Computed values

Calculations on ordered ZnSe₀.₈Te₀.₂ [I-4m2, #119] ((100) in-plane biaxial strain of +2%, no out-of-plane cell relaxation) with hybrid DFT (HSE06) yield a calculated band gap of 1.74 eV.
With PBEsol+D3(BJ), we obtain for GaAl₂P₃ [Imm2, #44] a calculated band gap of 1.44 eV.
Calculations on M'-type GdTaO₄ (sheared by +3% between the [010] and [100] axes) with hybrid DFT (HSE06) yield a calculated band gap of 5.73 eV.
With hybrid DFT (HSE06), we obtain for Cs4Ca2MgZnAs4 [I-42m] a calculated band gap of 1.60 eV.
Calculations on ordered AgGaS₁.₅Te₀.₅ [C2, #5] with hybrid DFT (HSE06) yield a calculated band gap of 1.90 eV.
Calculations on NbPt₂ [P6/mmm, #191] (12 GPa) with hybrid DFT (HSE06) yield a calculated band gap of 0.00 eV.
Calculations on Ca₃VO₄ [Cmmm, #65] with DFT-PBEsol (remark: not the ground state) yield a calculated band gap of 0.00 eV.
With hybrid DFT (HSE06), we obtain for MnPtO₄ [P-1, #2] a calculated band gap of 2.25 eV.
With revTPSS, we obtain for MgCdSSe [P4/mmm] a calculated band gap of 0.00 eV.
With r2SCAN+SOC, we obtain for BeMg₄SSe₄ [R3m, #160] a calculated band gap of 3.16 eV.
Calculations on HfSnO4 [I41/amd] with DD-PBE0 yield a calculated band gap of 4.85 eV.
With HISS, we obtain for Cs [R-3m, #166] a calculated band gap of 0.00 eV. In the lab, Cs (bcc, Im-3m) shows a band gap of 0 eV (a metal, no gap).
With optB86b-vdW, we obtain for BaLaPd₂P₂ [P-3m1, #164] (6 GPa) a calculated band gap of 0.00 eV.
Calculations on ordered Mg₀.₇₅Hg₀.₂₅Se₀.₅Te₀.₅ [R3m, #160] with hybrid DFT (HSE06) yield a calculated band gap of 1.23 eV.
Calculations on delta-GaSe with r2SCAN0 yield a calculated band gap of 2.74 eV. In the lab, GaSe (P63mc) shows a band gap of 3.0 eV (film, 2 layers, 77 K, scanning tunnelling spectroscopy).
With DSH, we obtain for SrMg₂P₂ [P-3m1, #164] a calculated band gap of 2.40 eV.